First-principles data

Crystal; Space group; Case; measured; Method; Remark; Incompressibility [GPa]
diamond-cubic Ge; Fd-3m; at 8 GPa; Ge (Fd-3m) at ambient pressure: bulk modulus = 75.2 GPa (single crystal, 298 K, from single-crystal stiffnesses); PET-MAD-S 1.6 (machine-learned potential); -; 105
trigonal ordered In0.25Ga0.75Se; P3m1; -; -; PET-MAD-S 1.6+D3(BJ) (machine-learned potential); -; 31
Sc2InGaS6; R3; -; -; PBEsol; -; 85
rhombohedral TiCu; R-3m; -; -; EAM (force field); doubtful: it relaxed to a cell whose proportions differ from the given one's by over 8%; 90
orthorhombic Mn2AlGa2; Cmmm; -; -; MACE-MPA-0 (machine-learned potential); -; 101
Ni2AuSb; Fm-3m; -; -; MACE-MPA-0 (machine-learned potential); -; 137
wurtzite BeTe; P63mc; -; BeTe (F-43m): bulk modulus = 66.8 GPa; PBEsol; -; 60
rhombohedral AgAu3O2; R-3m; -; -; PBE+U+D3(BJ); -; 72
tetragonal FePd3Cu3Al; P-4m2; -; -; EAM (force field); -; 138
cubic InN; -; -; InN (P63mc): bulk modulus = 126 GPa (powder); GFN1-xTB (tight binding); -; 78
cubic ZrPtSi; F-43m; constrained to the TiPtSi lattice; -; PET-OMat-S+D3(BJ) (machine-learned potential); -; 262
orthorhombic MgGeAs2; Pna21; -; -; PET-OMat-S (machine-learned potential); -; 51
B2 CoAl; Pm-3m; -; bulk modulus = 162 GPa; PBE; -; 181
monoclinic ordered In0.5Ga0.5As0.25P0.25Sb0.5; Pm; -; -; PET-OMat-S+D3(BJ) (machine-learned potential); -; 52
tetragonal ordered ZrSn0.5Ge0.5O4; I-42m; -; -; MACE-MPA-0 (machine-learned potential); -; 205
tetragonal Mn3Ag2Al5; P4/mmm; -; -; MACE-MPA-0 (machine-learned potential); -; 112